Computed values

* ZnGeN2 [I-42d]: PBE0 calculated E_gap 3.69 eV; vs lab value: ZnGeN2 (Pna21): band gap = 3.2 eV (powder, diffuse reflectance at room temperature)
* Sr2GeSe3 [#164]: r2SCAN formation enthalpy -1.56 eV/atom
* Al2In2As3Sb [#38]: PET-OMAD-S (machine-learned potential) Debye characteristic temperature from elastic data 258.8 K
* Zn2Ni2Ge [#164]: r2SCAN cell volume per atom 13.4 A^3/atom